Task: estimate the HSE06 result for NaLiCu2Te2 (P4/nmm).
Answer: calculated band gap 1.9 eV

Task: estimate the HSE06 result for HgSiN2 (Pna21).
Answer: calculated band gap 1.6 eV

In the lab, Sr2MnGe2O7 (P-421m) shows a band gap of 3.5 eV (powder, diffuse reflectance).
Q: What does r2SCAN give for Sr2MnGe2O7 (P-421m)?
A: The calculated band gap is 1.8 eV.

Task: estimate the HSEsol result for ZnIBr (Pna21).
Answer: calculated band gap 4.1 eV